Calculated properties

Compound & Symmetry & System & Method & Remark & Result & measured \\
\hline
ZrTi3C4 & Pmmm & - & DFT (PBEsol) & - & λep 0.220; electron mean free path λ (300 K) 17.20 nm & - \\
TaTiN2 & Cmc21 & on the lattice of TaWN2 & DFT (PBEsol) & - & λep 0.432; electron mean free path λ (300 K) 3.753 nm & - \\
HfCu4Al & F-43m & - & r2SCAN meta-GGA & - & λep 0.368; electron mean free path λ (300 K) 5.574 nm & - \\
Y4CS2 & Cmmm & - & r2SCAN meta-GGA & - & λep 0.287; electron mean free path λ (300 K) 7.281 nm & - \\
Ti3CuAl2 & P2/m & - & r2SCAN meta-GGA & - & λep 0.477; electron mean free path λ (300 K) 3.213 nm & - \\
ZrVC & C2/m & on the lattice of ZrTiC & DFT (PBEsol) & - & λep 0.393; electron mean free path λ (300 K) 3.149 nm & - \\
ZrNbMoCu & F-43m & on the lattice of ZrNbMoIr & r2SCAN meta-GGA & - & λep 0.610; electron mean free path λ (300 K) 3.385 nm & - \\
bcc Mo & - & -1.6% biaxial strain in the (110) plane & r2SCAN meta-GGA & - & λep 0.416; electron mean free path λ (300 K) 13.62 nm & unstrained Mo (Im-3m): electron–phonon coupling constant 0.41 (by McMillan's formula, inverted McMillan formula from Tc and the Debye temperature) \\
AgPtSb & F-43m & - & DFT (PBEsol) & doubtful: two programs disagree under PBEsol & λep 1.261 & - \\
Pd3Zn & Pmmm & on the lattice of Rh3Zn & r2SCAN meta-GGA & - & λep 0.191; electron mean free path λ (300 K) 18.17 nm & - \\
C54-TiSi2 & - & -1% biaxial strain in the (010) plane & DFT (PBEsol) & - & λep 0.260; electron mean free path λ (300 K) 13.22 nm & - \\
Ti3In & Pm-3n & - & DFT (PBEsol) & - & λep 0.586; electron mean free path λ (300 K) 2.185 nm & - \\